Simulation summary

At the PBEsol level, Zn2Rh4TiMg in #123 ([100], [001] shear strain component = +3.6%) shows a computed band gap of 0.00 eV.
According to HSE06, Co6CuAg in Pmm2 has a computed band gap of 0.00 eV.
According to HSE06, Ba3GeTe4 in #123 has a computed band gap of 1.60 eV.
According to r2SCAN, TiWSi2 in #31 (biaxial ε_∥ = -1.2%, (010) plane) has a computed band gap of 0.00 eV.
According to PBEsol, Ag2F3 in P4/mmm has a computed band gap of 0.00 eV.
At the HSE06 level, Zr2CoNiSi2 in C2/m shows a computed band gap of 0.00 eV.
At the HSE06 level, AuMgB4 in #191 shows a computed band gap of 0.00 eV.
At the rev-vdW-DF2 level, Sn3Se2Te in #164 shows a computed band gap of 0.00 eV.
According to HSE06, MoNb3As6 in #8 (at p = 3 GPa) has a computed band gap of 0.00 eV.
At the LDA level, Ni5Mo in #189 shows a computed band gap of 0.00 eV.
According to r2SCAN, Zn2AuLiGe in #107 has a computed band gap of 0.00 eV.
According to B3LYP, Ca3WO6 (tricalcium tungstate) in #225 (at p = 3 GPa) has a computed band gap of 4.57 eV. In experiments on Ca3WO6 (P21/c) at ambient pressure, the band gap is 3.6 eV (powder, diffuse reflectance).
According to DD-RSH-CAM, In5LiS4Se4 in #111 has a computed band gap of 2.42 eV.
At the HSE12 level, Pd2ZrSb in #194 shows a computed band gap of 0.00 eV.
At the evGW0@r²SCAN level, AlNbO4 in P21212 (-1% biaxial strain in the (100) plane) shows a computed band gap of 4.15 eV.
According to HSE06+D3(BJ), Sn3S2Te4 in P3m1 (+4.5% uniaxial strain along [11-20], other dimensions held) has a computed band gap of 0.00 eV.
At the r²SCAN+D3(BJ) level, Mo2ReSSe5 in Cm (at 4 GPa) shows a computed band gap of 0.00 eV.
At the BLYP level, hexagonal SnPt (biaxial ε_∥ = +1.5%, (11-20) plane) shows a computed band gap of 0.00 eV. Measurements on unstrained SnPt (B8_1, P63/mmc) find a band gap of 0 eV (a metal, no gap).
According to WC, chalcopyrite silver indium ditelluride (remark: doubtful: the gap is so narrow that the bands may be crossed or inverted) has a computed band gap of 0.06 eV. Measurements on AgInTe2 (I-42d) find a band gap of 1.0 eV (bulk).
According to HSE06+D3(BJ), Sb4S3 in #166 has a computed band gap of 0.00 eV.
According to AM05, V2WC in #63 (uniaxial [100] strain of +3%) has a computed band gap of 0.00 eV.
According to HSE06+D3, 3R-moly disulfide has a computed band gap of 1.58 eV.
At the optPBE-vdW level, OsNa2Cl6 in #148 (biaxial ε_∥ = -0.5%, (0001) plane) (remark: doubtful) shows a computed band gap of 0.00 eV.
At the r2SCAN level, Ga3CdZn2Sr3Ba3 in #44 (lattice fixed to that of Ba3Sr3Zn2CdSn3) shows a computed band gap of 0.00 eV.
At the r2SCAN level, AlFeMn6O2 in #225 shows a computed band gap of 0.00 eV.
At the optB88-vdW level, HfVO4 in C2/m shows a computed band gap of 0.40 eV.
According to AM05, La2RuTiO6 in P4/mmm has a computed band gap of 0.00 eV.
At the r2SCAN level, Mn2LuSi2 in #139 shows a computed band gap of 0.00 eV.
According to HSE06, ScB4N5 in #82 has a computed band gap of 4.85 eV.
At the PBEsol level, InAlHgSe2Te2 in #5 shows a computed band gap of 0.76 eV.
At the PBEsol level, LuY3La2O9 in #156 (biaxial ε_∥ = +1.6%, (10-10) plane) shows a computed band gap of 3.86 eV.
According to HSE06, epsilon-plutonium in #229 (remark: not the ground state) has a computed band gap of 0.00 eV. In experiments on Pu (Im-3m), the band gap is 0 eV (ε, bcc, metallic, no gap).